| Formula | Space group | Case | experiment | Theory | Atomic volume [Å^3/atom] |
|---|---|---|---|---|---|
| IrSi | P21/c | (001)-plane biaxial strain: +1.2% | unstrained IrSi (Pnma): volume = 13.99 Å³/atom (diffraction) | BEEF-vdW | 14.2 |
| Sc2ZrIn | P4/mmm | - | - | MS0 | 23.2 |
| In2GaAs3 | C2/m | external pressure of 4 GPa | - | PET-MAD-S 1.6 (machine-learned potential) | 20.9 |
| Rh2TiGe | Fm-3m | - | - | DFT-PBEsol | 14.1 |